With r2SCAN, we obtain for ZnPt2Li (space group #225) a formation energy per atom of -0.64 eV/atom. With r2SCAN, we obtain for Ba6CdSn3Nb2O18 (space group I4mm) a magnetic moment per atom of 0.00 μ_B/atom. Measurements on Bi0.5Na0.5TiO3 (rhombohedral perovskite, R3c) find a band gap of 3.3 eV. Calculations on Ti2BiNaO6 (space group #155) with HSE06 yield a computed band-gap energy of 3.11 eV. With a calculation of effective masses (r²SCAN on HSE06's structure, without spin-orbit coupling), we obtain for TlPb2Ta3O10 (space group P4/mmm) (remark: or more) an effective electron mass mn* in the direction of largest mass of 50 m_0. Calculations on LaNiIn3Sn (space group Cmcm) with r2SCAN yield a magnetic moment per atom of 0.00 μ_B/atom. In experiments on ZrSi (phase not stated), the linear thermal expansion coefficient is 8.3 10⁻⁶/K. With PBEsol, quasi-harmonic to first order, we obtain for ZrSi (space group Fm-3m) an average linear thermal expansion coefficient at 300 K (PBEsol) of 6.8 ×10⁻⁶ K⁻¹, a PBEsol mean coefficient of linear thermal expansion (CLTE) between 300 and 1000 K of 7.6 ×10⁻⁶ K⁻¹, a PBEsol Grüneisen parameter γ at 300 K of 1.27 and an isochoric thermal pressure coefficient at 300 K calculated with the PBEsol functional of 2.45 MPa/K. With r²SCAN+rVV10, we obtain for TcK2Cl6 (space group #225) a magnetic moment per atom of 0.00 μ_B/atom. Calculations on NiCuAl2Si2 (space group P-4m2) with PBEsol yield a phonon-limited resistivity along the most conductive direction at 300 K of 5.42 μΩ-cm, a resistivity anisotropy ρ_max/ρ_min of 1.04, a phonon-limited electrical resistivity at 77 K from the Ziman formula of 0.47 μΩ-cm, a phonon-limited (1/ρ)(dρ/dT) at T = 300 K of 0.41 % per K, a τ_Drude(300 K) of 24.7 fs and a PBEsol plasma energy of 6.01 eV. With r2SCAN, we obtain for TiBa2GeO6 (space group #225) a computed Kane energy parameter of the lowest vertical band-to-band transition of 0.00 eV. Calculations on Zn5Zr2Se4Cl10 (space group P2) with HSE06+D3 yield a volume per atom of 24.3 Å^3/atom. When YRbCs2F6 (Fm-3m) is measured, the volume is 22.29 Å³/atom (diffraction). Calculations on YRbCs2F6 (space group #225) with HSE06 yield a volume per atom of 23.0 Å^3/atom. With r2SCAN, we obtain for Ba2AlTaO6 (space group Fm-3m) a computed band-gap energy of 4.14 eV.